First-principles data

Compound  Space group  System  Theory  Result  expt.
CeVB4  Cmmm, orthorhombic  -  r2SCAN  magnetization M 0.00 μB per atom  -
KVF3  P63/mmc, hexagonal  -  PBE  maximum magnetic moment on an individual atom 1.97 μB; magnetization 0.00 T; lowest energy among non-FM spin configurations, referenced to FM -235 meV per magnetic atom  -
NaCrSn2S6  P-31m  -  r2SCAN+rVV10  magnetization M 0.00 μB per atom  -
Ba4CoNbO8  Cmmm, orthorhombic  -  r2SCAN+U  V/N 15.8 A^3/atom  -
Cs2AgTaS4  Fddd, orthorhombic  -  GLLB-SC  theoretical offset of the lowest direct bandgap above the fundamental bandgap with the GLLB-SC functional 0.07 eV  -
LiBO2  Pna21  start: r²SCAN  G₀W₀@r2SCAN  minimum over k of E_c(k) − E_v(k) in r2SCAN-based G0W0 11.97 eV; direct QP gap minus fundamental QP gap (G_0W_0 from r2SCAN) 0.38 eV  LiBO2 (P21/c): optical gap 7.56 eV (vacuum-UV transmission cutoff)
Sc3Co2Ge3  Cmcm, orthorhombic  -  PBE  theoretical electronic band gap 0.00 eV  -
VC  P63/mmc, hexagonal  -  r2SCAN  ΔE_f -0.53 eV per atom  VC (cubic face-centered, Fm-3m): formation enthalpy -24.1 kcal/mol
NH4H2PBr2  P21/m  -  r2SCAN+D4  magnetization M 0.00 μB per atom  -
calcium-ferrite-type NaCr2O4  -  -  r2SCAN  ΔE_f -2.28 eV per atom  -
Sr(OH)2·H2O  Pm, monoclinic  -  a learned potential, harmonic, on a structure that the potential relaxed and DFT didn't  lowest zone-center optical phonon frequency (MLIP, imaginary shown as negative) 104 cm⁻¹; ω_max(Γ) (MLIP, no LO-TO splitting) 3810 cm⁻¹; phonon ω_min over cell-doubling q (ML potential, < 0 if imaginary) -26 cm⁻¹; highest phonon wavenumber calculated with a machine-learning force field 3814 cm⁻¹  -
ArTl2PdF6  I4/mmm, tetragonal  -  r2SCAN  magnetization M 0.00 μB per atom  -
Cr5O12  Fmm2  -  r2SCAN+rVV10  maximum magnetic moment on an individual atom 2.13 μB; magnetization 0.00 T; lowest energy among non-FM spin configurations, referenced to FM -6 meV per magnetic atom  -
OsIn3  P42/mnm  -  PBE  V/N 23.3 A^3/atom  -
K4Ba7Te8  C2/m, monoclinic  -  r2SCAN+rVV10  V/N 49.8 A^3/atom  -
LaY2Co2  C2/m, monoclinic  -  PBEsol  V/N 21.9 A^3/atom  -
CsPbBr3  Pmmn, orthorhombic  -  an optimally tuned hybrid (PBE-based)  optimally tuned short-range exact-exchange fraction 46.5 %; mean-square spread of the Wannier orbital chosen for optimal tuning 1.94 Å²  -
Rb2ScSbSe4  P2/m, monoclinic  -  HSE06  theoretical minimum vertical gap between the valence and conduction bands 1.95 eV  -
Zr6BeSb2  P-62m, hexagonal  -  r2SCAN  magnetization M 0.00 μB per atom  -
NaClO4  C2221, orthorhombic  -  PBE  theoretical electronic band gap 5.33 eV  -
LuAsO3  R3c, rhombohedral  -  HSE06  theoretical electronic band gap 3.36 eV  -
Sr3PbNiO6  R-3c  -  r2SCAN+U  D_calc 6.70 g/cm³; E_hull (compound itself excluded from the hull) -7 meV/atom  -
KSbP2Se6  P21, monoclinic  -  r2SCAN+rVV10  V/N 27.4 A^3/atom  volume 27.52 Å³/atom (diffraction)
Na2ZnGe  Cmcm, orthorhombic  -  PBE  theoretical electronic band gap 0.00 eV  -